LaPtSn in P6̄m2, No. 187, -2.4% biaxial strain in the (11-20) plane by HSE => V/N 24.3 Å³ per atom; vs observed: unstrained LaPtSn (Pnma): volume 23.63 Å³/atom (diffraction)